Simulation summary

Calculations on hexagonal ReWS₂Te₂ (P6̄m2, No. 187) with optB88-vdW yield a mean density of states in a window of roughly ±0.2 eV centred on E_F of 0.332 states/eV per atom.
Calculations on rhombohedral TiScO₃ (R3̄c, No. 167) with r2SCAN meta-GGA yield a mean density of states in a window of roughly ±0.2 eV centred on E_F of 0.250 states/eV per atom, a DOS spin polarization near E_F of 98.69 % and a max. atomic spin moment m_s of 0.779 μB.
With DFT (PBEsol), we obtain for orthorhombic ZrBaGe₂ (Pmn2₁, No. 31) a mean density of states in a window of roughly ±0.2 eV centred on E_F of 0.603 states/eV per atom.
With r2SCAN meta-GGA, we obtain for TiWN2 (P3m1) a mean density of states in a window of roughly ±0.2 eV centred on E_F of 0.194 states/eV per atom and an average electron speed at the Fermi level of 2.776 10⁵ m/s.
With DFT (PBEsol), we obtain for face-centered cubic cobalt metal a mean density of states in a window of roughly ±0.2 eV centred on E_F of 1.129 states/eV per atom, an average electron speed at the Fermi level of 3.798 10⁵ m/s, a DOS spin polarization near E_F of -73.58 %, a G_Hill of 117.7 GPa, a VRH-averaged elastic modulus E of 305.4 GPa and a c11 of 349.0 GPa. In experiments on Co (Fm-3m), the Young's modulus is 199.7 GPa (β (fcc), 298 K) and the C11 is 225 GPa (298 K). In experiments on Co (P63/mmc), the shear modulus is 75 GPa.
With DFT (PBE), we obtain for hexagonal V₆SiGe (P6̄m2, No. 187) a mean density of states in a window of roughly ±0.2 eV centred on E_F of 1.202 states/eV per atom.
Calculations on trigonal Sn₂CGe (P3m1, No. 156) with DFT (PBEsol) yield a mean density of states in a window of roughly ±0.2 eV centred on E_F of 0.174 states/eV per atom.
With DFT (PBE), we obtain for tetragonal PdCoRu₂ (P4/mmm, No. 123) (constrained to the Fe₂CoPd lattice) a mean density of states in a window of roughly ±0.2 eV centred on E_F of 1.403 states/eV per atom, an average electron speed at the Fermi level of 3.120 10⁵ m/s, a DOS spin polarization near E_F of -17.54 % and a max. atomic spin moment m_s of 1.159 μB.
With DFT-LDA, we obtain for WTiS3Se (P3m1) (on the lattice of WZrS3Se) a mean density of states in a window of roughly ±0.2 eV centred on E_F of 0.351 states/eV per atom.
With DFT (PBEsol), we obtain for hexagonal Mn₃Ge (P6₃/mmc, No. 194) a mean density of states in a window of roughly ±0.2 eV centred on E_F of 1.279 states/eV per atom, a DOS spin polarization near E_F of 51.12 % and a max. atomic spin moment m_s of 1.465 μB. Experiment gives it an ordered moment of 2.2 μB (for Mn, give or take 0.1, at 10 K, by polarised neutron diffraction, on a single crystal).
With DFT (PBEsol), we obtain for hexagonal SnTi₂ (P6₃/mmc, No. 194) (+1% biaxial strain in (0001), no Poisson relaxation) (remark: doubtful) a mean density of states in a window of roughly ±0.2 eV centred on E_F of 0.640 states/eV per atom.
Calculations on InAl5 (P2/m) (on the lattice of CdAl5) with LDA (VWN) (remark: doubtful: the k-mesh, or the interpolation on it, may be too coarse) yield a mean density of states in a window of roughly ±0.2 eV centred on E_F of 0.392 states/eV per atom.
Calculations on cubic Hg₃Zr (Pm3̄m, No. 221) with DFT (PBEsol) yield a mean density of states in a window of roughly ±0.2 eV centred on E_F of 0.844 states/eV per atom, an average electron speed at the Fermi level of 3.831 10⁵ m/s, a G_Hill of 31.86 GPa, a VRH-averaged elastic modulus E of 86.61 GPa, a c11 of 124.0 GPa and a c12 of 91.81 GPa.
Calculations on B2NP (P-3m1) with r2SCAN meta-GGA yield a mean density of states in a window of roughly ±0.2 eV centred on E_F of 0.270 states/eV per atom and an average electron speed at the Fermi level of 10.26 10⁵ m/s.
With DFT-LDA, we obtain for Hf3Zr2C2N3 (Cm) a mean density of states in a window of roughly ±0.2 eV centred on E_F of 0.242 states/eV per atom.
Calculations on orthorhombic Ni₂Sr₃O₅ (Immm, No. 71) with TPSS yield a mean density of states in a window of roughly ±0.2 eV centred on E_F of 0.347 states/eV per atom, a DOS spin polarization near E_F of -49.51 % and a max. atomic spin moment m_s of 0.375 μB.
Calculations on tetragonal SnGePb₆ (P4̄2m, No. 111) (+0.75% biaxial strain parallel to (001)) with DFT (PBE) yield a mean density of states in a window of roughly ±0.2 eV centred on E_F of 0.285 states/eV per atom, a ΔE vs. the undeformed cell of 0.457 meV atom⁻¹ and an average in-plane stress (tensile positive) of 0.203 GPa.
Calculations on tetragonal SnKCsN₂ (P4̄m2, No. 115) with DFT (PBE) yield a mean density of states in a window of roughly ±0.2 eV centred on E_F of 0.750 states/eV per atom.
With DFT (PBEsol), we obtain for hexagonal SnGe (P6₃mc, No. 186) a mean density of states in a window of roughly ±0.2 eV centred on E_F of 0.043 states/eV per atom, a G_Hill of 31.64 GPa, a VRH-averaged elastic modulus E of 79.18 GPa, a relative energy vs. the P3m1 polymorph of -35.57 meV atom⁻¹, a Poisson's ratio from the Hill-averaged bulk and shear moduli of 0.251 and an estimated Vickers hardness (empirical correlation) of 4.778 GPa.
With r2SCAN meta-GGA, we obtain for hexagonal In₇Li (P6̄m2, No. 187) a mean density of states in a window of roughly ±0.2 eV centred on E_F of 0.397 states/eV per atom.
With DFT-LDA, we obtain for CsCl-type nickel monoaluminide a mean density of states in a window of roughly ±0.2 eV centred on E_F of 0.396 states/eV per atom, a G_Hill of 83.85 GPa, a VRH-averaged elastic modulus E of 218.0 GPa, a c11 of 235.1 GPa, a c12 of 154.7 GPa and a c44 of 136.5 GPa. In the lab, NiAl (Pm-3m) shows a shear modulus of 71.5 GPa (B2, 298 K), a Young's modulus of 206 GPa (B2), a C11 of 212 GPa, a C12 of 143 GPa (B2, single crystal, 298 K) and a C44 of 112 GPa (B2, single crystal, 298 K).
With LDA (VWN), we obtain for RuIrO4 (Cmmm) a mean density of states in a window of roughly ±0.2 eV centred on E_F of 0.470 states/eV per atom.
Calculations on cubic VSrO₃ (Pm3̄m, No. 221) (constrained to the SrMoO₃ lattice) with r2SCAN meta-GGA yield a mean density of states in a window of roughly ±0.2 eV centred on E_F of 0.340 states/eV per atom, a DOS spin polarization near E_F of 99.99 % and a max. atomic spin moment m_s of 1.074 μB.
Calculations on TaNbAsP (Imm2) (-3.6% biaxial strain in the (010) plane, other dimensions held) with optB86b-vdW yield a mean density of states in a window of roughly ±0.2 eV centred on E_F of 0.158 states/eV per atom, an average electron speed at the Fermi level of 3.862 10⁵ m/s, a ΔE vs. the undeformed cell of 59.79 meV atom⁻¹ and an average in-plane stress (tensile positive) of -17.23 GPa.
Calculations on hexagonal AlPdY (P6̄2m, No. 189) (-3% biaxial strain in (112̄0), no Poisson relaxation) with DFT (PBE) yield a mean density of states in a window of roughly ±0.2 eV centred on E_F of 0.698 states/eV per atom, a ΔE vs. the undeformed cell of 26.45 meV atom⁻¹ and an average in-plane stress (tensile positive) of -7.447 GPa.
With DFT (PBEsol), we obtain for TiSb (Fm-3m) a mean density of states in a window of roughly ±0.2 eV centred on E_F of 1.014 states/eV per atom, an average electron speed at the Fermi level of 3.586 10⁵ m/s and a relative energy vs. the P63/mmc polymorph of 161.2 meV atom⁻¹.
Calculations on trigonal ReSSe (P3̄m1, No. 164) with PW91 yield a mean density of states in a window of roughly ±0.2 eV centred on E_F of 0.655 states/eV per atom.
With DFT (PBE), we obtain for Mg2MnZnO4 (P4mm) (remark: not the ground state) a mean density of states in a window of roughly ±0.2 eV centred on E_F of 0.061 states/eV per atom, a DOS spin polarization near E_F of 26.65 % and a max. atomic spin moment m_s of 4.879 μB.
Calculations on hexagonal VBiSe₄ (P6̄m2, No. 187) with DFT-LDA yield a mean density of states in a window of roughly ±0.2 eV centred on E_F of 0.696 states/eV per atom, a DOS spin polarization near E_F of -23.64 % and a max. atomic spin moment m_s of 0.707 μB.
Calculations on CuPt-type AgPt with r2SCAN meta-GGA yield a mean density of states in a window of roughly ±0.2 eV centred on E_F of 0.372 states/eV per atom and an average electron speed at the Fermi level of 9.039 10⁵ m/s.
With DFT-LDA, we obtain for CoNi3 (P63/mmc) a mean density of states in a window of roughly ±0.2 eV centred on E_F of 1.567 states/eV per atom, a DOS spin polarization near E_F of -78.04 % and a max. atomic spin moment m_s of 1.712 μB. As measured, CoNi3 (alloy, Fm-3m) has an ordered moment of 1.9 μB (for Co, neutron diffuse scattering).
With DFT (PBEsol), we obtain for hexagonal SnCuAg₂ (P6̄m2, No. 187) (constrained to the Pd₂CuSn lattice) a mean density of states in a window of roughly ±0.2 eV centred on E_F of 0.405 states/eV per atom.